DFT results

[MACE-MPA-0 (machine-learned potential)] Ag2 Cu2 Sn1 in I4mm: Hill-averaged shear modulus GH = 13.03 GPa, modulus of elasticity (Hill average) = 37.09 GPa, elastic constant C11 = 89.73 GPa, elastic constant C12 = 85.57 GPa, elastic constant C13 = 75.24 GPa, elastic constant C33 = 80.76 GPa
[r²SCAN+D3(BJ)] AlTe (aluminium monotelluride) in R3m: V/N = 31.2 Å3/atom
[DFT (LDA)] CuAlSTe in I212121: E_f = -0.55 eV per atom
[DFT-PBEsol] Ag2 La1 Si2 Sr1 in P3̄m1: E_f = -0.49 eV per atom
[DFT (r2SCAN)] K3 Sb1 Te3 in R3m (remark: without LO-TO splitting): highest Γ-point phonon frequency = 169 1/cm
[r²SCAN+D3(BJ)] Br4 O4 Sc3 V1 in Fmm2, at 3 GPa: lattice parameter a = 6.971 Å, b = 7.709 Å, lattice constant c = 16.37 Å, volumetric mass density = 4.300 g cm⁻³, mean nearest-neighbour distance = 2.198 Å, shortest V nearest-neighbour distance = 1.971 Å
[DFT (LDA)] Cu3 S2 Te2 Ti1 in Cmm2 (remark: doubtful: it includes the strain energy of another functional's geometry): E_f = -0.49 eV per atom
[DFT (r2SCAN)] TlPdF3 in Pm-3m: calculated bandgap = 0.00 eV
[hybrid DFT (HSE06)] Cu3 Ni1 in Cmmm (remark: doubtful: it includes the strain energy of another functional's geometry): E_f = 0.07 eV per atom
[hybrid DFT (HSE06)] Cu4 Hf1 Y1 in P4/mmm: DOS within ~0.2 eV of EF = 0.329 states/eV per atom
[DFT-PBEsol] Ba5P4 in Cmce (remark: doubtful): static relative permittivity = 27.9
[optPBE-vdW] CoZn in Pm-3m: elastic constant C12 = 141.7 GPa, elastic constant C44 = 117.3 GPa, Poisson's ratio (Voigt–Reuss–Hill average) = 0.339
[DFT (r2SCAN)] Au1 Sn1 Y1 in P6₃mc: DOS within ~0.2 eV of EF = 0.178 states/eV per atom
[HISS] Hf4 Si4 Ta1 W3 in I4̄2m, (001)-plane biaxial strain: -2.25% (remark: doubtful): DOS within ~0.4 eV of EF = 0.328 states/eV per atom
[MACE-MPA-0 (machine-learned potential)] In2 Pb1 Rb2 Sn1 in P4mm, [001], [110] shear strain component = +5.4%: frequency of the lowest Γ-point optical mode (negative values denote imaginary frequencies) = 41.38 1/cm
[rVV10] Hf1 S3 Se7 Zr4 in P3m1, [112̄0] axis strained uniaxially by +3%: frequency of the lowest Γ-point optical mode (negative values denote imaginary frequencies) = 13.13 1/cm
[HSE06+D3(BJ)] B1 Nb1 Se1 in R3̄m: E_f = -1.00 eV per atom
[PET-OMAD-S (machine-learned potential)] Al2 Ga1 P1 Sb2 in P3m1: V/N = 26.0 Å3/atom
[MACE-MPA-0 (machine-learned potential)] Al1 B4 Ga3 Ta4 in Cm: transverse elastic wave velocity in the polycrystal = 2.988 km s⁻¹, elastic Debye temperature θD = 426.0 K
[hybrid DFT (HSE06)] LaLuNb2O8 in I-4: V/N = 13.0 Å3/atom
[DFT (r2SCAN)] Fe4 Hf1 Si3 in P4/mmm, (001)-plane biaxial strain: -1% (remark: doubtful: the average over energy may be far from the value at the Fermi level itself, and can even change the other way): DOS within ~0.2 eV of EF = 0.271 states/eV per atom
[hybrid DFT (HSE06)] OsSb₂ (osmium diantimonide) in Pnnm: calculated bandgap = 0.90 eV [lab value: optical gap 0.21 eV (at 298 K, by diffuse reflectance)]
[DFT-PBEsol] Au2 Hf1 Ti1 in P4mm: bulk modulus K = 159 GPa
[DFT (LDA)] C1 N1 in Pnnm, biaxially strained by +1% in the (010) plane, cell otherwise fixed: calculated minimum direct energy gap = 4.375 eV